Within r²SCAN, TmRhSn in P-62m is found to have a bulk modulus of 122 GPa.
hexagonal Ca<sub>8</sub>Cu<sub>8</sub>BiP<sub>7</sub> in P-6m2, #187 was studied in r²SCAN, where its bulk modulus equals 75 GPa.
Within r2SCAN+rVV10, trigonal Ag<sub>12</sub>Ti<sub>5</sub>SnS<sub>18</sub> in P3, #143 is found to have a bulk modulus of 77 GPa.
Cr4Ge2O9Cl2 in P321 was studied in r2SCAN+U+rVV10, where its bulk modulus equals 36 GPa.
TlNbTeO6 in Ima2 was studied in r²SCAN, where its bulk modulus equals 107 GPa.
Within r²SCAN, triclinic La<sub>2</sub>Ru<sub>2</sub>Ga<sub>3</sub> in P-1, #2 is found to have a bulk modulus of 97 GPa.
rhombohedral Ba<sub>3</sub>In<sub>4</sub>O<sub>9</sub> in R32, #155 was studied in r²SCAN, where its bulk modulus equals 121 GPa.
Within r²SCAN, YIn5(BO3)6 in P-3 is found to have a bulk modulus of 169 GPa.
orthorhombic Ca<sub>15</sub>OsO<sub>16</sub> in Cmcm, #63 was studied in r²SCAN, where its bulk modulus equals 124 GPa.
Within r²SCAN, monoclinic B<sub>2</sub>S<sub>3</sub> in Cc, #9 is found to have a bulk modulus of 86 GPa.
Within r²SCAN, YPt5As in P4/mmm is found to have a bulk modulus of 192 GPa.
cubic CoRhGa<sub>2</sub> in Fm-3m, #225 was studied in r²SCAN, where its bulk modulus equals 187 GPa.
tetragonal Cu<sub>2</sub>MgO<sub>4</sub> in I4<sub>1</sub>/amd, #141 was studied in r2SCAN+U, where its bulk modulus equals 84 GPa.
monoclinic LaWO<sub>4</sub>I in Pc, #7 was studied in r2SCAN+U, where its bulk modulus equals 72 GPa.
orthorhombic TiCoCu<sub>2</sub> in Pmmn, #59 was studied in r²SCAN, where its bulk modulus equals 167 GPa.
Within r²SCAN, cubic Zr<sub>2</sub>Ru<sub>3</sub>OsSi<sub>2</sub> in Pn-3m, #224 is found to have a bulk modulus of 242 GPa.
Within r²SCAN, monoclinic TiSi<sub>17</sub>N<sub>24</sub> in Pm, #6 is found to have a bulk modulus of 246 GPa.
Within r²SCAN, rhombohedral KScZr<sub>2</sub>O<sub>2</sub>N<sub>2</sub> in R-3m, #166 is found to have a bulk modulus of 155 GPa.
monoclinic ZnGeBr<sub>6</sub> in C2/c, #15 was studied in r²SCAN, where its bulk modulus equals 4 GPa.
tetragonal NdCuCl<sub>4</sub> in I4<sub>1</sub>/a, #88 was studied in r2SCAN+rVV10, where its bulk modulus equals 59 GPa.
trigonal Sc<sub>3</sub>TiC<sub>2</sub> in P-3m1, #164 was studied in r²SCAN, where its bulk modulus equals 98 GPa.
Ag2HgSnTe4 in Pmn2_1, no. 31 was studied in r2SCAN+rVV10, where its bulk modulus equals 43 GPa.
Within r²SCAN, cubic Sr<sub>3</sub>Ru<sub>4</sub>Sn<sub>13</sub> in Pm-3n, #223 is found to have a bulk modulus of 74 GPa.
Within r²SCAN, trigonal KHf<sub>2</sub>BTe<sub>2</sub> in P-3m1, #164 is found to have a bulk modulus of 66 GPa.
Within r²SCAN, lanthanum orthoferrite (LaFeO<sub>3</sub>) is found to have a bulk modulus of 175 GPa. Experiment gives it a bulk modulus of 175 GPa (powder, 110 K, high-pressure neutron diffraction to 6.4 GPa).
tetragonal Rb<sub>2</sub>MgZnF<sub>6</sub> in P4/mmm, #123 was studied in r²SCAN, where its bulk modulus equals 80 GPa.
Within r2SCAN+rVV10, monoclinic MnIn<sub>23</sub>As<sub>8</sub>Se<sub>23</sub>Br in Cm, #8 is found to have a bulk modulus of 32 GPa.
Within r2SCAN+U, double perovskite La<sub>2</sub>CoTiO<sub>6</sub> is found to have a bulk modulus of 165 GPa.
orthorhombic ordered Hf<sub>1.5</sub>Zr<sub>0.5</sub>O<sub>3</sub> in Cmm2, #35 was studied in LDA, where its bulk modulus equals 276 GPa.
triclinic Li<sub>3</sub>ZnGa<sub>2</sub>AlS<sub>7</sub> in P1, #1 was studied in r2SCAN+rVV10, where its bulk modulus equals 55 GPa.
Within r2SCAN+D4, monoclinic CuAl<sub>2</sub>O<sub>3</sub>(OH) in P2<sub>1</sub>/m, #11 is found to have a bulk modulus of 160 GPa.
Within r²SCAN, monoclinic Na<sub>5</sub>IO<sub>6</sub> in C2/m, #12 is found to have a bulk modulus of 58 GPa.